Calculated properties

tetragonal CaMgSi (calcium magnesium silicide) (P4/nmm, No. 129) by derived from G₀W₀@r2SCAN -> quasi-particle gap from single-shot GW 0.61 eV; vs observed: CaMgSi (Pnma): band gap 0.26 eV (photoemission)
orthorhombic Pb$_2$SnF$_6$ (Pnma, No. 62) by DFT (r2SCAN) -> optical permittivity ε$_{opt}$ 3.49